{"formula": "YScIn2N4", "sg": "P21/m", "case": "(010) surface, 8.3 Å film", "xc": "HISS", "calculated energy band gap [eV]": 1.29}
{"formula": "RbK2Br3", "sg": "P1", "xc": "GW (G0W0 from PBE)", "calculated energy band gap [eV]": 6.56}
{"formula": "SrCuTaS4(110) slab", "sg": "P2_1/m", "case": "9.2 Å thick film", "xc": "PBEsol", "conduction band minimum below the vacuum level [eV]": 4.71}
{"formula": "Cs2PtH4", "sg": "P42/mnm", "case": "(100) surface, 12.2 Å film", "xc": "HSE12s", "calculated energy band gap [eV]": 3.95}
{"formula": "CsPdBr3", "sg": "C2/m", "xc": "rev-vdW-DF2", "remark": "doubtful: it includes the strain energy of another functional's geometry", "E_form [eV per atom]": -1.14}
{"formula": "Hf4SnGe", "sg": "P4/mcc", "case": "Al on the Ge site (Al_Ge), Al doping level: 25%", "xc": "r2SCAN", "lattice parameter a [Å]": 6.764, "cell length c [Å]": 5.444, "average nearest-neighbor distance at the 10-coordinate dopant site [Å]": 2.811, "per-atom volume change ΔV/V0 [%]": 0.612}
{"formula": "CaGa4O7", "sg": "C2/c", "case": "Pb on the Ga site (Pb_Ga) (site 2 of 2), 1 in every 8 substituted", "xc": "r2SCAN", "ΔE_sub [eV]": 3.91}
{"formula": "TiBi2(101) slab", "sg": "I4/mcm", "case": "8.9 Å thick film", "xc": "r2SCAN", "average DOS within approximately ±0.2 eV of the Fermi level [states/eV per atom]": 0.681}
{"formula": "SnGe2Se2Te", "sg": "Cmc2_1", "xc": "HSE06", "lattice parameter a [Å]": 17.80, "lattice constant b [Å]": 6.260, "cell length c [Å]": 6.160, "calculated density [g/cm³]": 5.319, "mean distance to the closest neighbouring atom [Å]": 2.675, "minimum distance between any two atoms [Å]": 2.525}
{"formula": "Cs4CuAg3O4", "sg": "Fmm2", "xc": "PBEsol", "volume per atom [Å3/atom]": 25.6}
{"formula": "MgLaAu2Zn2", "sg": "P-3m1", "case": "(10-10) surface, 11.6 Å film", "xc": "AM05", "calculated energy band gap [eV]": 0.00}
{"formula": "Pb2PdCl6", "sg": "P21/c", "case": "Br substituting for Cl (site 3 of 3), 8.33% Br", "xc": "GW (G0W0 from PBE)", "calculated largest gap near EF [eV]": 2.984, "calculated energy gap between occupied and unoccupied states [eV]": 2.984}
{"formula": "MgNbCo2(110) slab", "sg": "Fm-3m", "case": "4.2 Å thick film", "xc": "SevenNet-0 (machine-learned potential)", "surface energy [J/m^2]": 1.49}
{"formula": "Cd8Zn2S2Te5Se3", "sg": "C2", "xc": "PET-MAD-S 1.6 (machine-learned potential)", "E_form [eV per atom]": -0.67}
{"formula": "LaYAgAl", "sg": "P4mm", "case": "(110) surface, 5.0 Å film", "xc": "PBEsol", "surface energy [J/m^2]": 1.04}
{"formula": "GaS", "sg": "C2/m", "case": "nanosheet, 1-layer-thick film", "xc": "HSE06+D3(BJ)", "conduction band minimum below the vacuum level [eV]": 3.16}
{"formula": "Y2RhSn", "sg": "P21/m", "xc": "TASK", "average DOS within approximately ±0.2 eV of the Fermi level [states/eV per atom]": 0.374}
{"formula": "Sc4InGaN2(11-20) slab", "sg": "P-6m2", "case": "6.4 Å thick film", "xc": "HISS", "work function φ [eV]": 2.98}
{"formula": "LaPtAlO6", "sg": "P312", "case": "neutral native Pt interstitial (Pt_i), 27-site supercell, all Δμ = 0 relative to the elemental phases", "xc": "PBEsol", "formation energy E_f [eV]": -1.83}
{"formula": "Zr2CoNiSb2", "sg": "I-42d", "case": "(110) surface, 4.3 Å film", "xc": "PBEsol", "average DOS within approximately ±0.2 eV of the Fermi level [states/eV per atom]": 1.444}
{"formula": "TlI3(001) slab", "sg": "Pnma", "case": "14.4 Å thick film", "xc": "HSE06", "calculated energy band gap [eV]": 2.66}
{"formula": "Zr2Ga(10-10) slab", "sg": "P6_3/mmc", "case": "4.2 Å thick film", "xc": "LDA", "remark": "doubtful: it includes the strain energy of another functional's geometry", "surface energy [J/m^2]": 2.16}
{"formula": "cubic CdO2", "sg": "Pa-3", "xc": "WC", "K0 [GPa]": 126}
{"formula": "Li6TaNbO8", "sg": "Pm", "xc": "PBEsol+DMFT", "maximum long-time d-shell magnetic moment in the paramagnetic phase [Bohr magnetons]": 0.000, "largest instantaneous d-electron local moment [Bohr magnetons]": 1.402}
{"formula": "Zr2N2O(010) slab", "sg": "C2/m", "case": "8.5 Å thick film", "xc": "PBEsol", "calculated energy band gap [eV]": 1.26}
{"formula": "BeZnS2", "sg": "Cm", "xc": "PBEsol", "K0 [GPa]": 87}
{"formula": "ScHfSb", "sg": "P4/nmm", "case": "Mg substituting for Sc, 1 in 8", "xc": "HSE06", "average DOS within approximately ±0.4 eV of the Fermi level [states/eV per atom]": 0.536}
{"formula": "SrAgCrTe3(001) slab", "sg": "P2_1/m", "case": "9.4 Å thick film", "xc": "BEEF-vdW", "maximum spin magnetic moment on a single atom [Bohr magnetons]": 3.392}
{"formula": "Ca2AlTaO6(010) slab", "sg": "P2_1/c", "case": "8.1 Å thick film", "xc": "mTASK", "VBM depth below vacuum [eV]": 5.72}
{"formula": "KBr3(010) slab", "sg": "P-1", "case": "12.3 Å thick film", "xc": "PBEsol", "conduction band minimum below the vacuum level [eV]": 4.89}
{"formula": "BaNiO2", "sg": "P3121", "xc": "PBEsol", "volume per atom [Å3/atom]": 15.8, "observed": "BaNiO2 (Cmcm): volume 15.66 Å³/atom (diffraction)"}
{"formula": "SrAg9Zn3", "sg": "P-1", "xc": "r2SCAN", "lattice parameter a [Å]": 5.286, "lattice constant b [Å]": 7.013, "cell length c [Å]": 7.261}